With LDA, we obtain for Ga2TeSe (space group R-3m) a calculated band gap of 0.00 eV. As measured, GaTe0.5Se0.5 (alloy, monoclinic, C2/m) has a band gap of 1.8 eV (nanostructure, photoluminescence).
With HSE06, we obtain for ZrCoNiZn (space group F-43m) (+0.5% [111] uniaxial strain) a calculated band gap of 0.00 eV.